DFT results

When Si2GeO6 (space group C222) is calculated with PET-OMat-S (machine-learned potential), the V/N is 14.9 Å3/atom.
We ran PBE+D3(BJ) on SbVSe₄ (space group P6̄m2, No. 187) (at the lattice parameters of SbVS₄) and found that its average nearest-neighbor distance is 2.601 Å and its average nearest-neighbor distance at the 3-coordinate Se site is 2.601 Å.
We ran DFT-PBEsol on Cd₅S₃Se₂ (space group R3m, No. 160) ((112̄0) in-plane biaxial strain of -1.5%) and found that its calculated band gap E_g is 0.62 eV.
We ran DFT-PBE on Ta₃Nb₂VN₆ (space group P6̄, No. 174) (+1% uniaxial strain parallel to [0001]) and found that its average strain perpendicular to the loading direction is -0.189 %.
As measured, Ni (Fm-3m) has an ordered moment of 0.62 μB (for Ni, neutron scattering). When Ni (space group Fm-3m) is calculated with DFT-PBE, the electronic DOS in a window of about ±0.2 eV centered on the Fermi energy is 1.613 states/eV per atom, the ⟨v_F⟩ is 2.903 10⁵ m/s, the degree of spin polarisation around E_F is -79.36 % and the maximum local spin moment is 0.615 μB.
We ran PBE+D3 on gold(I) bromide (space group P4₂/ncm, No. 138) ((001) in-plane biaxial strain of +2.4%) and found that its average electron effective mass is 0.77 m_e.
When 4H-silver (space group P6₃/mmc, No. 194) is calculated with SevenNet-l3i5 (machine-learned potential), the C44 is 19.21 GPa.
We ran PBEsol+D3 on CSiO₄ (space group I4₁md, No. 109) (+2.4% [110] uniaxial strain, lateral dimensions fixed) and found that its average electron effective mass is 0.49 m_e.
When CoNiAl2 (space group Fm-3m) is calculated with DFT-PBE, the calculated band gap E_g is 0.00 eV.
When Fe₃Ni₄ (space group C2/m, No. 12) ((100) in-plane biaxial strain of -2%) is calculated with PET-OMat-S (machine-learned potential), the strain energy E_s is 7.888 meV atom⁻¹ and the mean biaxial stress (tension positive) is -5.873 GPa.
When β-tin (space group I4₁/amd, No. 141) ((001) in-plane biaxial strain of +1%) is calculated with DFT-PBE, the electronic DOS in a window of about ±0.2 eV centered on the Fermi energy is 0.513 states/eV per atom, the ⟨v_F⟩ is 12.27 10⁵ m/s and the mean biaxial stress (tension positive) is 0.928 GPa.
We ran PET-OMAD-S (machine-learned potential) on InBAs2 (space group R3m) and found that its V/N is 20.3 Å3/atom.
When Mg3Zn3Al4N8 (space group C2) is calculated with mBJ, the average electron effective mass is 0.29 m_e.
When CoNi₄Si₁₀ (space group I4/mmm, No. 139) ((001) in-plane biaxial strain of -2%) is calculated with DFT-PBE, the lattice parameter a is 3.758 Å, the unit-cell parameter c is 27.84 Å, the crystallographic density D_x is 4.853 g/cm³, the average nearest-neighbor distance is 2.326 Å, the smallest first-neighbour distance of silicon is 2.311 Å and the longest Si bond length in the first coordination shell is 2.801 Å.
In the lab, unstrained BaTiO3 (Pm-3m) shows a volume of 12.89 Å³/atom (diffraction). When cubic BaTiO3 (space group Pm-3m) (+1.5% biaxial strain in the (110) plane) is calculated with DFT-PBE, the V/N is 13.2 Å3/atom.
We ran DFT-PBE on GdPtHgCd (space group F-43m) (+1.6% uniaxial strain along [111]) and found that its magnetic moment is 1.79 μB per atom.
When KBaHfNbO₆ (space group F4̄3m, No. 216) is calculated with DFT-PBEsol (remark: doubtful), the hole effective mass (harmonic mean over directions) is 1.371 m_e.
We ran SevenNet-l3i5 (machine-learned potential) on wolframite nickel tungstate (+3% uniaxial strain parallel to [100]) (remark: not the ground state) and found that its strain energy E_s is 3.967 meV atom⁻¹ and its uniaxial stress (+ tensile, − compressive) is 3.804 GPa.
We ran HSE06@PBE on cubic cesium strontium bromide (space group Pm3̄m, No. 221) and found that its calculated band gap E_g is 5.41 eV.
When DyVCr₁₁ (space group Imm2, No. 44) is calculated with DFT-PBE, the V/N is 13.2 Å3/atom.
We ran DFT-PBE on CdSc2S4 (space group I-4) (on the lattice of CdAl2S4) and found that its static k value is 9.4.
We ran DFT-r2SCAN on SrCaMn₂O₆ (space group P4/mmm, No. 123) (remark: not the ground state) and found that its maximum local spin moment is 2.704 μB.
We ran DFT-PBE on SnGe (space group Fmmm, No. 69) and found that its longest Ge bond length in the first coordination shell is 2.860 Å.
We ran WC on Rb₂PbSeSO₆ (space group R3̄m, No. 166) (remark: doubtful: it includes the strain energy of another functional's geometry) and found that its formation energy per atom is -1.41 eV/atom.